Computed values

B2 ruthenium aluminide by revPBE => total magnetic moment per atom 0.00 μB/atom
vacancy-ordered layered perovskite cesium bismuth bromide by optB86b-vdW => lattice parameter a 7.910 angstrom, lattice parameter c 9.820 angstrom; vs observed: a = 7.985 Å (layered vacancy-ordered triple perovskite, powder XRD)
Sc5Sn3 (P63/mcm) by B3LYP => total magnetic moment per atom 0.00 μB/atom
tetragonal Hf<sub>3</sub>Ge<sub>2</sub> (P4/mbm, No. 127) by PBE+D3 => lattice parameter a 7.096 angstrom, lattice parameter c 3.665 angstrom; vs observed: a = 7.06, c = 3.72 Å (U3Si2 type)